Benchmark for Na3BO3 (P21/c)

Volume. Calculations give 11.88 Å³/atom with a learned potential, on a structure that the potential relaxed and DFT didn't, by a learned potential, on a structure that it relaxed and DFT didn't. In the lab it is 12.18 Å³/atom (diffraction).